{"formula": "Mo2TeSe3", "sg": "P21/m", "case": "light: sun, lifetime: 1, gap: HSE06, bands: semilocal", "xc": "HSE06, with r²SCAN's spin-orbit correction", "calculated band-gap energy (E_g) in the PV cell [eV]": 1.18, "lab value": "Mo2TeSe3 (alloy, P63/mmc): optical gap = 1.42 eV (1 layer, photoluminescence peak)"}